Relaxed structures from a DFT study of Si on Mo's site in MoTe2 (P63/mmc)

They can include metastable forms and reference structures, such as a clean host or a free molecule. Learned potentials proposed many of the starting structures, and made any amorphous part.

A periodic cell (Mo17SiTe36, net moment 2 μB), relaxed in r2SCAN+rVV10:
54
Lattice="10.6266 0 0 5.3133 9.2029 0 0 0 14.1809" pbc="T T T"
Te 1.809 0.92 1.738
Te 5.302 1.006 1.688
Te 10.558 4.187 1.734
Te 8.887 7.183 1.668
Te 12.376 7.165 1.698
Te 3.56 4.102 1.76
Te 7.091 4.08 1.759
Te 5.309 7.157 1.753
Te 8.881 1.031 1.958
Mo 3.619 2.015 3.543
Si 11.575 2.6 3.528
Mo 5.348 5.13 3.545
Mo 8.804 5.249 3.542
Mo 12.407 5.19 3.542
Mo 7.164 8.063 3.541
Mo 10.616 8.184 3.546
Mo 6.944 2.033 3.554
Mo 14.104 8.056 3.555
Te 8.84 1.006 5.199
Te 1.792 0.923 5.331
Te 3.557 4.1 5.327
Te 7.091 4.085 5.334
Te 10.552 4.165 5.335
Te 5.315 7.153 5.341
Te 5.288 1.003 5.408
Te 8.884 7.18 5.417
Te 12.367 7.151 5.398
Te 3.534 2.043 8.838
Te 7.083 2.039 8.835
Te 10.618 2.041 8.838
Te 5.307 5.108 8.841
Te 8.85 5.107 8.842
Te 12.392 5.106 8.838
Te 7.075 8.178 8.843
Te 10.623 8.18 8.85
Te 14.164 8.182 8.834
Mo 1.768 1.025 10.634
Mo 5.313 1.032 10.634
Mo 8.852 1.022 10.633
Mo 3.538 4.089 10.633
Mo 7.083 4.085 10.634
Mo 10.626 4.09 10.634
Mo 5.307 7.16 10.633
Mo 8.851 7.157 10.634
Mo 12.404 7.156 10.633
Te 3.534 2.044 12.43
Te 7.084 2.039 12.435
Te 10.618 2.04 12.43
Te 5.307 5.108 12.425
Te 8.849 5.107 12.424
Te 12.394 5.107 12.428
Te 7.077 8.179 12.424
Te 10.625 8.178 12.418
Te 14.164 8.182 12.432

A periodic cell (Mo17SiTe36, charge +1, net moment 1 μB), relaxed in r2SCAN+rVV10:
54
Lattice="10.6266 0 0 5.3133 9.2029 0 0 0 14.1809" pbc="T T T"
Te 8.907 7.193 1.614
Te 1.903 0.877 1.661
Te 5.36 1.017 1.734
Te 3.596 4.122 1.746
Te 10.563 4.286 1.658
Te 12.416 7.205 1.744
Te 7.105 4.055 1.756
Te 5.297 7.181 1.752
Te 9.06 1.135 2.23
Si 11.466 2.534 3.389
Mo 3.612 2.046 3.523
Mo 12.429 5.163 3.52
Mo 8.74 5.304 3.529
Mo 7.186 7.983 3.526
Mo 6.958 2.06 3.641
Mo 5.391 5.152 3.557
Mo 14.133 8.054 3.643
Mo 10.585 8.165 3.561
Te 1.746 0.928 5.257
Te 3.565 4.104 5.317
Te 10.529 4.119 5.26
Te 8.713 0.933 5.426
Te 5.229 1.003 5.419
Te 7.102 4.111 5.384
Te 5.346 7.149 5.388
Te 12.338 7.095 5.408
Te 8.873 7.175 5.459
Te 3.537 2.049 8.823
Te 7.089 2.046 8.822
Te 10.632 2.049 8.824
Te 5.313 5.113 8.826
Te 8.862 5.111 8.833
Te 12.398 5.107 8.824
Te 7.083 8.188 8.834
Te 10.627 8.183 8.835
Te 14.172 8.184 8.82
Mo 1.775 1.034 10.624
Mo 5.319 1.036 10.615
Mo 8.864 1.028 10.612
Mo 3.548 4.094 10.618
Mo 7.089 4.092 10.617
Mo 10.636 4.092 10.625
Mo 5.315 7.163 10.617
Mo 8.859 7.163 10.62
Mo 12.41 7.16 10.615
Te 7.093 2.041 12.414
Te 10.623 2.043 12.42
Te 3.547 2.05 12.415
Te 5.316 5.113 12.413
Te 8.852 5.11 12.409
Te 12.406 5.115 12.414
Te 7.081 8.18 12.409
Te 10.634 8.184 12.404
Te 14.17 8.188 12.414

A periodic cell (Mo37SiTe76, charge +1, net moment 1 μB), relaxed in r2SCAN+rVV10:
114
Lattice="-12.3977 -9.2029 0 -14.1688 6.1353 0 -7.0844 0 -14.1809" pbc="T T T"
Te -23.045 -5.067 -12.458
Te -15.883 -5.075 -12.465
Te -10.668 -2.059 -12.513
Te -28.282 -2.031 -12.454
Te -21.254 -1.978 -12.454
Te -17.682 -2.03 -12.466
Te -15.932 1.019 -12.453
Te -12.434 1.023 -12.49
Te -17.647 4.057 -12.478
Te -17.604 -8.274 -12.422
Te -26.555 -5.105 -12.401
Te -19.531 -5.018 -12.408
Te -24.77 -2.017 -12.438
Te -14.145 -2.022 -12.404
Te -26.545 1.03 -12.438
Te -19.459 1.021 -12.416
Te -23.023 1.061 -12.432
Te -21.234 4.081 -12.446
Te -8.802 1.057 -12.028
Mo -15.799 -7.113 -10.633
Si -18.398 -6.554 -10.634
Mo -28.35 -4.065 -10.633
Mo -24.766 -4.051 -10.634
Mo -14.139 -4.094 -10.634
Mo -21.335 -3.976 -10.634
Mo -17.62 -4.011 -10.633
Mo -8.94 -1.258 -10.633
Mo -26.532 -1.015 -10.634
Mo -23.01 -0.967 -10.634
Mo -19.447 -1.044 -10.635
Mo -15.952 -1.001 -10.635
Mo -12.333 -0.983 -10.634
Mo -14.172 2.002 -10.634
Mo -24.808 2.092 -10.636
Mo -21.238 2.063 -10.634
Mo -17.667 2.055 -10.635
Mo -10.853 2.139 -10.631
Mo -19.384 4.974 -10.634
Te -8.806 1.056 -9.232
Te -19.531 -5.019 -8.858
Te -14.146 -2.022 -8.865
Te -19.458 1.019 -8.852
Te -14.156 4.097 -8.867
Te -17.604 -8.275 -8.847
Te -23.045 -5.065 -8.807
Te -15.882 -5.075 -8.802
Te -12.375 -5.106 -8.832
Te -10.669 -2.061 -8.755
Te -28.281 -2.03 -8.813
Te -24.768 -2.017 -8.83
Te -21.253 -1.978 -8.815
Te -17.681 -2.029 -8.803
Te -15.932 1.019 -8.819
Te -12.436 1.023 -8.774
Te -23.024 1.062 -8.838
Te -21.233 4.08 -8.822
Te -17.646 4.056 -8.79
Te -10.615 2.04 -5.35
Te -19.484 -7.162 -5.346
Te -15.94 -7.153 -5.339
Te -12.396 -7.156 -5.334
Te -24.804 -4.088 -5.335
Te -21.255 -4.086 -5.345
Te -17.706 -4.092 -5.341
Te -14.169 -4.09 -5.332
Te -10.63 -4.097 -5.335
Te -23.03 -1.023 -5.336
Te -19.483 -1.022 -5.341
Te -15.939 -1.022 -5.339
Te -12.402 -1.026 -5.34
Te -8.857 -1.012 -5.349
Te -5.309 -1.023 -5.338
Te -21.256 2.039 -5.343
Te -17.713 2.046 -5.337
Te -14.174 2.053 -5.338
Te -15.939 5.11 -5.336
Mo -23.024 -5.116 -3.553
Mo -19.483 -5.113 -3.553
Mo -10.624 -2.043 -3.55
Mo -7.088 -2.045 -3.554
Mo -12.396 1.025 -3.554
Mo -14.17 -8.179 -3.547
Mo -15.94 -5.113 -3.537
Mo -12.399 -5.114 -3.534
Mo -8.856 -5.113 -3.542
Mo -24.798 -2.043 -3.535
Mo -21.256 -2.043 -3.545
Mo -17.712 -2.045 -3.546
Mo -14.17 -2.044 -3.541
Mo -19.483 1.022 -3.545
Mo -15.94 1.023 -3.544
Mo -8.853 1.023 -3.543
Mo -5.313 1.027 -3.544
Mo -17.709 4.092 -3.538
Mo -14.173 4.093 -3.534
Te -21.253 -4.093 -1.755
Te -7.083 -4.087 -1.752
Te -19.482 -1.023 -1.751
Te -12.394 -1.02 -1.753
Te -8.854 -1.024 -1.753
Te -5.319 -1.023 -1.754
Te -10.629 2.043 -1.755
Te -7.084 2.05 -1.751
Te -15.934 -7.162 -1.743
Te -12.405 -7.161 -1.74
Te -24.79 -4.094 -1.748
Te -17.718 -4.09 -1.749
Te -14.17 -4.088 -1.741
Te -10.624 -4.087 -1.747
Te -23.023 -1.021 -1.743
Te -15.943 -1.022 -1.747
Te -17.711 2.041 -1.749
Te -14.166 2.039 -1.748
Te -15.942 5.125 -1.74

A periodic cell (Mo17SiTe36, charge +2), relaxed in HSE06:
54
Lattice="10.6266 0 0 5.3133 9.2029 0 0 0 14.1809" pbc="T T T"
Te 8.887 7.181 1.647
Te 5.26 1 1.696
Te 7.09 4.094 1.744
Te 5.322 7.15 1.738
Te 12.348 7.132 1.705
Te 1.816 0.894 1.781
Te 3.593 4.122 1.789
Te 10.539 4.205 1.776
Te 8.908 1.045 2.143
Mo 3.619 2.042 3.545
Mo 6.866 2.089 3.548
Si 11.606 2.619 3.542
Mo 5.402 5.16 3.546
Mo 12.429 5.179 3.545
Mo 8.732 5.297 3.547
Mo 7.176 7.977 3.543
Mo 14.11 7.959 3.55
Mo 10.589 8.169 3.546
Te 8.902 1.042 4.962
Te 1.815 0.893 5.306
Te 3.592 4.121 5.302
Te 7.091 4.095 5.349
Te 10.539 4.199 5.312
Te 5.256 0.998 5.397
Te 5.325 7.148 5.355
Te 12.346 7.128 5.389
Te 8.885 7.182 5.444
Te 3.533 2.045 8.863
Te 7.084 2.038 8.861
Te 10.615 2.039 8.862
Te 5.305 5.108 8.867
Te 8.849 5.107 8.868
Te 12.393 5.106 8.862
Te 7.074 8.179 8.868
Te 10.624 8.181 8.873
Te 14.162 8.183 8.859
Mo 1.766 1.029 10.634
Mo 5.313 1.032 10.633
Mo 8.854 1.023 10.633
Mo 3.539 4.09 10.634
Mo 7.084 4.085 10.633
Mo 10.628 4.086 10.634
Mo 5.308 7.161 10.633
Mo 8.853 7.159 10.633
Mo 12.404 7.156 10.633
Te 3.534 2.044 12.405
Te 7.084 2.037 12.407
Te 10.615 2.038 12.405
Te 5.306 5.107 12.4
Te 8.849 5.105 12.399
Te 12.394 5.105 12.404
Te 7.075 8.177 12.398
Te 10.626 8.178 12.394
Te 14.162 8.182 12.405

A periodic cell (Mo17SiTe36, charge +1, net moment 1 μB), relaxed in HSE06:
54
Lattice="10.6266 0 0 5.3133 9.2029 0 0 0 14.1809" pbc="T T T"
Te 5.272 0.997 1.685
Te 12.351 7.143 1.694
Te 8.89 7.183 1.701
Te 1.804 0.915 1.771
Te 3.567 4.107 1.801
Te 7.081 4.096 1.758
Te 10.552 4.183 1.766
Te 5.318 7.142 1.752
Te 8.919 1.052 2.153
Mo 3.621 2.002 3.546
Mo 6.862 2.078 3.547
Si 11.627 2.63 3.544
Mo 5.372 5.142 3.546
Mo 8.794 5.237 3.546
Mo 12.396 5.2 3.545
Mo 14.097 7.962 3.548
Mo 7.152 8.059 3.545
Mo 10.633 8.194 3.546
Te 8.915 1.052 4.946
Te 1.803 0.913 5.318
Te 3.566 4.106 5.29
Te 7.082 4.096 5.335
Te 10.552 4.179 5.325
Te 5.32 7.14 5.34
Te 5.27 0.996 5.407
Te 12.351 7.14 5.399
Te 8.89 7.182 5.39
Te 3.533 2.044 8.863
Te 7.083 2.038 8.861
Te 10.615 2.039 8.863
Te 5.305 5.107 8.865
Te 8.849 5.108 8.866
Te 12.392 5.106 8.862
Te 7.075 8.177 8.866
Te 10.623 8.18 8.87
Te 14.163 8.182 8.86
Mo 1.766 1.026 10.634
Mo 5.313 1.03 10.634
Mo 8.854 1.023 10.634
Mo 3.538 4.089 10.634
Mo 7.083 4.086 10.634
Mo 10.626 4.088 10.634
Mo 5.309 7.16 10.633
Mo 8.853 7.159 10.633
Mo 12.402 7.156 10.633
Te 3.533 2.043 12.405
Te 7.083 2.038 12.407
Te 10.615 2.038 12.404
Te 5.305 5.107 12.402
Te 8.848 5.106 12.401
Te 12.393 5.106 12.404
Te 7.076 8.177 12.401
Te 10.624 8.178 12.397
Te 14.163 8.182 12.405

A periodic cell (Mo17SiTe36, net moment 2 μB), relaxed in HSE06 with forces of up to 0.14 eV/Å left:
54
Lattice="10.6266 0 0 5.3133 9.2029 0 0 0 14.1809" pbc="T T T"
Te 1.891 0.892 1.683
Te 5.349 1.009 1.738
Te 10.573 4.268 1.679
Te 8.907 7.194 1.668
Te 12.401 7.203 1.749
Te 7.091 4.048 1.798
Te 3.567 4.106 1.773
Te 5.28 7.175 1.793
Te 9.078 1.147 2.265
Si 11.474 2.541 3.396
Mo 3.611 2.024 3.523
Mo 5.345 5.127 3.548
Mo 12.409 5.176 3.521
Mo 8.799 5.257 3.518
Mo 7.17 8.054 3.517
Mo 6.943 2.029 3.632
Mo 14.099 8.059 3.634
Mo 10.607 8.18 3.555
Te 1.745 0.934 5.236
Te 10.537 4.117 5.241
Te 3.541 4.091 5.282
Te 7.093 4.113 5.327
Te 5.34 7.141 5.333
Te 8.713 0.934 5.383
Te 5.224 0.992 5.406
Te 12.324 7.1 5.395
Te 8.87 7.172 5.391
Te 7.083 2.042 8.849
Te 14.167 8.18 8.847
Te 3.532 2.044 8.853
Te 10.626 2.045 8.856
Te 5.308 5.109 8.853
Te 8.855 5.109 8.858
Te 12.392 5.105 8.854
Te 7.079 8.182 8.858
Te 10.622 8.179 8.857
Mo 1.771 1.027 10.631
Mo 5.314 1.03 10.622
Mo 8.857 1.025 10.619
Mo 3.542 4.091 10.624
Mo 7.085 4.089 10.623
Mo 10.629 4.091 10.631
Mo 5.311 7.16 10.624
Mo 8.855 7.16 10.627
Mo 12.403 7.159 10.62
Te 3.542 2.045 12.398
Te 7.086 2.039 12.395
Te 10.617 2.04 12.4
Te 5.31 5.109 12.396
Te 8.847 5.108 12.395
Te 12.399 5.113 12.397
Te 7.077 8.176 12.396
Te 10.628 8.181 12.39
Te 14.165 8.184 12.394

A periodic cell (Mo17SiTe36, charge -1, net moment 1 μB), relaxed in HSE06:
54
Lattice="10.6266 0 0 5.3133 9.2029 0 0 0 14.1809" pbc="T T T"
Te 1.923 0.894 1.632
Te 10.59 4.291 1.633
Te 8.915 7.196 1.647
Te 5.378 1.016 1.759
Te 7.102 4.036 1.815
Te 3.572 4.106 1.75
Te 5.274 7.193 1.813
Te 12.424 7.221 1.771
Te 9.127 1.177 2.265
Si 11.405 2.497 3.321
Mo 3.605 2.039 3.504
Mo 5.335 5.121 3.543
Mo 12.419 5.159 3.501
Mo 8.815 5.269 3.501
Mo 7.194 8.061 3.5
Mo 10.599 8.172 3.553
Mo 6.986 2.014 3.652
Mo 14.102 8.107 3.658
Te 1.72 0.951 5.196
Te 10.537 4.079 5.2
Te 3.536 4.087 5.277
Te 7.105 4.116 5.315
Te 5.348 7.153 5.319
Te 5.228 0.999 5.386
Te 12.33 7.092 5.374
Te 8.872 7.171 5.385
Te 8.668 0.908 5.536
Te 7.084 2.053 8.85
Te 14.175 8.178 8.847
Te 3.539 2.048 8.857
Te 10.635 2.05 8.857
Te 5.317 5.115 8.861
Te 8.862 5.114 8.863
Te 12.399 5.109 8.858
Te 7.088 8.185 8.864
Te 10.626 8.184 8.861
Mo 1.781 1.03 10.636
Mo 5.32 1.036 10.628
Mo 8.861 1.027 10.615
Mo 3.549 4.095 10.63
Mo 7.092 4.094 10.633
Mo 10.636 4.097 10.637
Mo 5.318 7.164 10.634
Mo 8.862 7.163 10.636
Mo 12.411 7.165 10.626
Te 3.549 2.05 12.405
Te 7.096 2.041 12.402
Te 10.622 2.042 12.402
Te 5.317 5.114 12.406
Te 8.856 5.112 12.404
Te 12.407 5.119 12.402
Te 7.084 8.181 12.405
Te 10.637 8.186 12.397
Te 14.171 8.192 12.4

A periodic cell (Mo17SiTe36, charge +1, net moment 1 μB), relaxed in HSE06:
54
Lattice="10.6266 0 0 5.3133 9.2029 0 0 0 14.1809" pbc="T T T"
Te 5.279 0.999 1.701
Te 8.884 7.185 1.685
Te 12.361 7.152 1.704
Te 1.791 0.923 1.772
Te 3.554 4.098 1.75
Te 7.082 4.076 1.786
Te 10.558 4.178 1.769
Te 5.3 7.15 1.781
Te 8.822 1 1.921
Mo 3.613 2.049 3.542
Mo 6.926 2.002 3.542
Si 11.561 2.595 3.54
Mo 5.295 5.097 3.542
Mo 12.442 5.177 3.541
Mo 8.808 5.251 3.541
Mo 7.16 8.071 3.542
Mo 14.066 8.057 3.545
Mo 10.621 8.184 3.542
Te 8.817 0.997 5.173
Te 1.79 0.923 5.311
Te 3.553 4.098 5.333
Te 7.083 4.076 5.297
Te 10.556 4.174 5.312
Te 5.301 7.149 5.306
Te 5.279 0.998 5.384
Te 12.36 7.149 5.381
Te 8.885 7.182 5.399
Te 3.522 2.036 8.862
Te 7.069 2.033 8.858
Te 10.605 2.033 8.862
Te 5.294 5.101 8.864
Te 8.837 5.1 8.864
Te 12.38 5.1 8.861
Te 7.063 8.17 8.864
Te 10.611 8.173 8.868
Te 14.151 8.174 8.857
Mo 1.755 1.018 10.631
Mo 5.301 1.023 10.632
Mo 8.84 1.015 10.632
Mo 3.527 4.083 10.632
Mo 7.071 4.079 10.632
Mo 10.614 4.082 10.632
Mo 5.297 7.153 10.632
Mo 8.841 7.151 10.632
Mo 12.391 7.15 10.631
Te 3.521 2.035 12.402
Te 7.07 2.032 12.406
Te 10.605 2.033 12.402
Te 5.295 5.1 12.4
Te 8.836 5.1 12.399
Te 12.38 5.1 12.402
Te 7.064 8.171 12.4
Te 10.612 8.171 12.395
Te 14.151 8.173 12.405

A periodic cell (Mo17SiTe36, charge +2), relaxed in DD-RSH-CAM:
54
Lattice="10.6266 0 0 5.3133 9.2029 0 0 0 14.1809" pbc="T T T"
Te 8.889 7.181 1.642
Te 5.263 1 1.69
Te 7.09 4.095 1.737
Te 5.322 7.149 1.731
Te 12.351 7.135 1.699
Te 1.818 0.89 1.773
Te 3.59 4.121 1.785
Te 10.537 4.209 1.768
Te 8.906 1.043 2.127
Mo 3.619 2.039 3.545
Mo 6.871 2.09 3.548
Si 11.605 2.618 3.542
Mo 5.402 5.16 3.546
Mo 12.426 5.18 3.545
Mo 8.73 5.297 3.548
Mo 7.175 7.976 3.543
Mo 14.114 7.963 3.55
Mo 10.592 8.171 3.546
Te 8.899 1.04 4.978
Te 1.817 0.889 5.314
Te 3.589 4.12 5.306
Te 10.536 4.202 5.32
Te 5.259 0.999 5.403
Te 7.09 4.095 5.357
Te 5.325 7.148 5.362
Te 12.348 7.131 5.395
Te 8.887 7.183 5.449
Te 3.533 2.045 8.859
Te 7.084 2.038 8.857
Te 10.614 2.039 8.857
Te 5.305 5.108 8.862
Te 8.849 5.106 8.865
Te 12.393 5.105 8.858
Te 7.073 8.179 8.865
Te 10.624 8.181 8.869
Te 14.162 8.184 8.854
Mo 1.766 1.03 10.634
Mo 5.314 1.033 10.633
Mo 8.854 1.023 10.633
Mo 3.539 4.09 10.633
Mo 7.084 4.085 10.634
Mo 10.628 4.086 10.634
Mo 5.308 7.161 10.633
Mo 8.853 7.159 10.633
Mo 12.405 7.156 10.633
Te 3.533 2.044 12.409
Te 7.084 2.037 12.412
Te 10.615 2.037 12.41
Te 5.306 5.107 12.405
Te 8.848 5.104 12.402
Te 12.394 5.105 12.408
Te 7.075 8.177 12.402
Te 10.626 8.178 12.397
Te 14.162 8.182 12.409

A periodic cell (Mo17SiTe36, net moment 2 μB), relaxed in DD-RSH-CAM with forces of up to 0.12 eV/Å left:
54
Lattice="10.6266 0 0 5.3133 9.2029 0 0 0 14.1809" pbc="T T T"
Te 1.894 0.89 1.671
Te 5.351 1.008 1.73
Te 10.572 4.271 1.671
Te 8.91 7.196 1.661
Te 12.402 7.206 1.742
Te 7.091 4.045 1.794
Te 3.565 4.104 1.77
Te 5.278 7.176 1.788
Te 9.083 1.15 2.262
Si 11.476 2.541 3.394
Mo 3.612 2.019 3.522
Mo 5.346 5.128 3.549
Mo 12.406 5.179 3.519
Mo 8.798 5.26 3.517
Mo 7.172 8.054 3.516
Mo 6.942 2.026 3.634
Mo 14.096 8.06 3.637
Mo 10.609 8.181 3.556
Te 1.747 0.932 5.245
Te 10.535 4.119 5.247
Te 3.538 4.089 5.283
Te 7.093 4.112 5.332
Te 5.34 7.142 5.338
Te 8.713 0.934 5.393
Te 5.222 0.991 5.416
Te 12.322 7.099 5.404
Te 8.871 7.173 5.398
Te 3.531 2.044 8.849
Te 7.083 2.042 8.844
Te 5.307 5.109 8.849
Te 12.391 5.104 8.849
Te 14.166 8.181 8.842
Te 10.626 2.045 8.851
Te 8.855 5.108 8.854
Te 7.078 8.182 8.854
Te 10.621 8.179 8.853
Mo 1.771 1.027 10.63
Mo 5.315 1.03 10.621
Mo 8.857 1.025 10.618
Mo 3.542 4.091 10.624
Mo 7.085 4.089 10.623
Mo 10.629 4.091 10.631
Mo 5.311 7.16 10.623
Mo 8.855 7.16 10.626
Mo 12.403 7.159 10.62
Te 3.541 2.045 12.402
Te 7.086 2.039 12.399
Te 10.617 2.039 12.404
Te 5.309 5.109 12.4
Te 8.847 5.108 12.399
Te 12.399 5.113 12.401
Te 7.076 8.176 12.4
Te 10.628 8.181 12.393
Te 14.165 8.184 12.398

A periodic cell (Mo17SiTe36, charge -1, net moment 1 μB), relaxed in DD-RSH-CAM:
54
Lattice="10.6266 0 0 5.3133 9.2029 0 0 0 14.1809" pbc="T T T"
Te 1.925 0.893 1.624
Te 10.589 4.293 1.625
Te 8.916 7.197 1.64
Te 5.378 1.015 1.75
Te 3.569 4.105 1.747
Te 7.102 4.035 1.808
Te 5.273 7.194 1.807
Te 12.423 7.222 1.761
Te 9.13 1.179 2.263
Si 11.409 2.499 3.323
Mo 3.607 2.035 3.504
Mo 5.335 5.121 3.542
Mo 12.415 5.163 3.5
Mo 8.815 5.271 3.501
Mo 7.195 8.06 3.5
Mo 10.601 8.173 3.553
Mo 6.983 2.011 3.65
Mo 14.098 8.107 3.657
Te 1.725 0.948 5.206
Te 10.536 4.083 5.21
Te 3.533 4.086 5.279
Te 7.105 4.115 5.319
Te 5.347 7.153 5.323
Te 5.229 0.997 5.395
Te 12.33 7.093 5.384
Te 8.873 7.171 5.392
Te 8.674 0.912 5.537
Te 7.084 2.052 8.845
Te 14.174 8.178 8.842
Te 3.539 2.048 8.852
Te 10.635 2.05 8.854
Te 5.317 5.115 8.857
Te 8.862 5.114 8.859
Te 12.398 5.109 8.854
Te 7.087 8.185 8.86
Te 10.625 8.184 8.857
Mo 1.781 1.03 10.637
Mo 5.32 1.037 10.628
Mo 8.861 1.027 10.615
Mo 3.55 4.095 10.63
Mo 7.092 4.093 10.634
Mo 10.636 4.097 10.638
Mo 5.318 7.164 10.634
Mo 8.862 7.163 10.637
Mo 12.411 7.165 10.625
Te 3.549 2.049 12.41
Te 7.096 2.041 12.406
Te 10.622 2.042 12.406
Te 5.317 5.114 12.41
Te 8.855 5.111 12.408
Te 12.407 5.118 12.407
Te 7.084 8.181 12.409
Te 10.637 8.186 12.401
Te 14.17 8.192 12.405

A periodic cell (Mo17SiTe36, charge +1, net moment 3 μB), relaxed in DD-RSH-CAM:
54
Lattice="10.6266 0 0 5.3133 9.2029 0 0 0 14.1809" pbc="T T T"
Te 5.28 0.999 1.694
Te 3.553 4.097 1.747
Te 8.886 7.186 1.678
Te 12.361 7.153 1.698
Te 1.792 0.919 1.764
Te 7.082 4.075 1.781
Te 10.556 4.183 1.761
Te 5.299 7.151 1.776
Te 8.823 1 1.912
Mo 3.614 2.047 3.542
Mo 6.927 2.002 3.542
Si 11.56 2.595 3.54
Mo 5.296 5.097 3.542
Mo 12.442 5.179 3.541
Mo 8.807 5.253 3.541
Mo 7.16 8.07 3.542
Mo 14.067 8.057 3.545
Mo 10.622 8.185 3.542
Te 8.817 0.997 5.181
Te 1.792 0.919 5.319
Te 3.552 4.097 5.337
Te 7.083 4.075 5.302
Te 10.554 4.178 5.32
Te 5.3 7.149 5.311
Te 5.279 0.998 5.391
Te 12.36 7.15 5.388
Te 8.886 7.183 5.405
Te 3.522 2.036 8.858
Te 7.07 2.032 8.854
Te 10.604 2.033 8.857
Te 5.294 5.101 8.859
Te 8.837 5.1 8.86
Te 12.38 5.099 8.857
Te 7.062 8.17 8.86
Te 10.611 8.173 8.865
Te 14.151 8.174 8.852
Mo 1.755 1.018 10.631
Mo 5.302 1.024 10.632
Mo 8.84 1.015 10.632
Mo 3.527 4.083 10.632
Mo 7.071 4.079 10.632
Mo 10.614 4.082 10.632
Mo 5.296 7.153 10.632
Mo 8.84 7.151 10.632
Mo 12.391 7.15 10.631
Te 3.521 2.035 12.406
Te 7.07 2.031 12.411
Te 10.604 2.032 12.406
Te 5.295 5.1 12.404
Te 8.836 5.099 12.403
Te 12.38 5.1 12.406
Te 7.064 8.17 12.404
Te 10.612 8.171 12.398
Te 14.151 8.173 12.409

A periodic cell (Mo17SiTe36, charge +1, net moment 1 μB), relaxed in DD-RSH-CAM with forces of up to 0.21 eV/Å left:
54
Lattice="10.6266 0 0 5.3133 9.2029 0 0 0 14.1809" pbc="T T T"
Te 5.255 0.989 1.68
Te 12.333 7.137 1.69
Te 8.877 7.177 1.669
Te 1.799 0.909 1.762
Te 3.559 4.106 1.774
Te 7.078 4.082 1.764
Te 10.543 4.184 1.756
Te 5.304 7.145 1.756
Te 8.895 1.037 2.09
Mo 3.612 2.022 3.542
Mo 6.876 2.045 3.543
Si 11.608 2.623 3.541
Mo 5.348 5.129 3.542
Mo 12.405 5.187 3.542
Mo 8.797 5.264 3.543
Mo 7.174 8.048 3.541
Mo 14.076 7.991 3.543
Mo 10.596 8.176 3.542
Te 8.891 1.038 4.999
Te 1.798 0.906 5.32
Te 3.559 4.105 5.31
Te 7.079 4.083 5.322
Te 10.545 4.181 5.328
Te 5.305 7.144 5.328
Te 5.252 0.987 5.404
Te 12.334 7.136 5.396
Te 8.877 7.177 5.415
Te 3.521 2.038 8.857
Te 7.071 2.03 8.854
Te 10.602 2.032 8.856
Te 5.293 5.101 8.857
Te 8.834 5.099 8.861
Te 12.38 5.099 8.856
Te 7.06 8.17 8.861
Te 10.61 8.173 8.866
Te 14.15 8.176 8.851
Mo 1.753 1.02 10.632
Mo 5.301 1.024 10.632
Mo 8.84 1.015 10.632
Mo 3.527 4.083 10.632
Mo 7.069 4.077 10.632
Mo 10.614 4.08 10.632
Mo 12.39 7.149 10.631
Mo 5.294 7.152 10.631
Mo 8.839 7.15 10.632
Te 3.521 2.036 12.407
Te 7.072 2.029 12.412
Te 10.602 2.031 12.408
Te 5.294 5.1 12.407
Te 8.834 5.097 12.403
Te 12.381 5.098 12.406
Te 7.061 8.168 12.402
Te 10.612 8.17 12.397
Te 14.15 8.175 12.409

A periodic cell (Mo17SiTe36, charge -2), relaxed in HSE06:
54
Lattice="10.6266 0 0 5.3133 9.2029 0 0 0 14.1809" pbc="T T T"
Te 1.878 0.877 1.635
Te 10.55 4.264 1.634
Te 8.881 7.18 1.706
Te 5.355 1.01 1.764
Te 7.059 4.04 1.821
Te 3.516 4.078 1.756
Te 5.252 7.157 1.818
Te 12.403 7.208 1.776
Te 9.111 1.17 2.311
Si 11.357 2.473 3.335
Mo 3.559 2.005 3.509
Mo 5.278 5.091 3.547
Mo 12.36 5.139 3.507
Mo 8.808 5.212 3.509
Mo 7.136 8.083 3.508
Mo 10.594 8.172 3.558
Mo 6.951 2.02 3.653
Mo 14.089 8.078 3.659
Te 1.677 0.933 5.208
Te 10.499 4.053 5.216
Te 3.486 4.062 5.284
Te 7.066 4.114 5.316
Te 5.323 7.123 5.322
Te 8.847 7.159 5.343
Te 5.211 0.993 5.387
Te 12.313 7.085 5.376
Te 8.628 0.888 5.564
Te 7.067 2.042 8.848
Te 14.158 8.168 8.845
Te 3.521 2.037 8.858
Te 10.618 2.04 8.863
Te 5.3 5.104 8.863
Te 8.845 5.104 8.865
Te 12.38 5.099 8.86
Te 7.071 8.172 8.866
Te 10.607 8.173 8.865
Mo 1.765 1.016 10.642
Mo 5.302 1.027 10.632
Mo 8.839 1.014 10.617
Mo 3.53 4.083 10.634
Mo 7.074 4.081 10.639
Mo 10.616 4.089 10.643
Mo 5.299 7.154 10.639
Mo 8.842 7.151 10.643
Mo 12.395 7.154 10.629
Te 3.531 2.039 12.412
Te 7.079 2.03 12.409
Te 10.604 2.031 12.407
Te 5.299 5.103 12.413
Te 8.837 5.101 12.413
Te 12.39 5.109 12.408
Te 7.066 8.17 12.414
Te 10.62 8.176 12.402
Te 14.153 8.183 12.408
